DFT results

2H-SnS2 [P-3m1], nanosheet, 2 layers | PBE+D3(BJ) | ionization potential (IP) 6.7 eV; vs lab value: SnS2 (P-3m1): ionisation energy 6.44 eV (single crystal, 300 K, slight surface contamination, possible band bending, XPS)
TiSn3Se8 [P2/m], nanosheet, 2 layers | DFT (LDA) | ionization potential (IP) 6.0 eV
ScAlGaN3 [C2/c], (010) facet, 4.6 Å film | DFT-r2SCAN | ionization potential (IP) 4.2 eV
chalcopyrite CuInS2, (110) facet, 7.9 Å film | revPBE | ionization potential (IP) 5.1 eV; vs lab value: CuInS2 (I-42d): ionisation energy 5.05 eV
YSc2AlN4 [C2/m], (010) facet, 8.0 Å film | DFT-HSE06 | ionization potential (IP) 3.9 eV
CdSnPBi [R3m], (11-20) facet, 4.5 Å film | DFT-PBE | ionization potential (IP) 4.8 eV
zinc-blende Si0.5Ge0.5 [F-43m], (110) facet, 5.9 Å film, hydrogen-capped | revTPSS | ionization potential (IP) 4.8 eV
Na3Ag2Cl5 [Immm], (010) facet, 8.3 Å film | PBE0+D3(BJ) | ionization potential (IP) 6.4 eV
CaCdS2O8 [Amm2], (010) facet, 3.5 Å film | DFT-PBEsol | ionization potential (IP) 7.3 eV
corundum-type Ga2O3, (0001) facet, 6.7 Å film | DFT-PBEsol | ionization potential (IP) 7.2 eV
NiBr2 [R-3m], nanosheet, 1 layer | HSE03 (remark: doubtful: the run may have ended in a false, metastable or unconverged electronic or spin state) | ionization potential (IP) 7.1 eV
In2SeS [P-3m1], sheet, 3 layers | r2SCAN+D3(BJ) (remark: doubtful) | ionization potential (IP) 6.1 eV
4H-SnSe2 [P63mc], nanosheet, 2 layers | PBE+D3(BJ) | ionization potential (IP) 5.9 eV
HfSSe [C2/m], nanosheet, 2 layers | DFT (LDA) | ionization potential (IP) 5.9 eV
GaSb, (11-20) surface slab, about 8 Å thick, with P for the outermost Sb | PBE+D4 | ionization potential (IP) 5.2 eV
argutite (GeO2), (100) facet, 17.7 Å film | HSE06@PBE | ionization potential (IP) 9.7 eV
orthorhombic GeS [Pnma], sheet, 2 layers | HSE06@PBE | ionization potential (IP) 5.3 eV; vs lab value: GeS (orthorhombic layered, Pnma): ionisation energy 5.74 eV (XPS)
GaF3 [R-3c], (10-10) surface, 4.3 Å film | DFT-PBE | ionization potential (IP) 9.9 eV
Ge2PBr [Pmn21], nanosheet, 1 layer | DFT-r2SCAN | ionization potential (IP) 5.7 eV
Mg2ZnO3 [Immm], (001) facet, 13.6 Å film | PBE+D3(BJ) | ionization potential (IP) 4.4 eV
SrPbHf2O6 [I-42m], (100) facet, 8.6 Å film | DFT-PBEsol | ionization potential (IP) 5.7 eV
ScInAlN3 [P3m1], (11-20) facet, 9.4 Å film | DFT-PBEsol | ionization potential (IP) 4.2 eV
InGaSSe [R3m], sheet, 1 layer | PBE+D3(BJ) (remark: doubtful) | ionization potential (IP) 6.4 eV
chalcopyrite-type ZnGeP2, (110) facet, 5.8 Å film | DFT-PBE | ionization potential (IP) 5.4 eV
MoSeTe [Cm], nanosheet, 1 layer | DFT-HSE06 | ionization potential (IP) 5.4 eV
ordered In0.8Al0.2As [R3m], (11-20) facet, 8.5 Å film | DFT-PBEsol | ionization potential (IP) 5.0 eV
CdSnO3 [Pnma], (001) facet, 5.5 Å film | DFT-PBEsol | ionization potential (IP) 6.3 eV
chalcopyrite CuGaSe2 [I-42d], (110) surface, 5.9 Å film | DFT-PBE | ionization potential (IP) 5.3 eV
In4GaP2As3 [Imm2], (100) surface, 4.2 Å film | DFT-PBE | ionization potential (IP) 5.2 eV
SnSiO4 [P21/c], (010) surface, 4.6 Å film | HSE06@PBE | ionization potential (IP) 9.3 eV
Cd2ZnCl6 [C2/m], nanosheet, 1 layer | HSE06@PBE | ionization potential (IP) 8.9 eV
Cd2Hg2SeTe3 [P3m1], (11-20) surface, 6.8 Å film | DFT-PBEsol | ionization potential (IP) 5.4 eV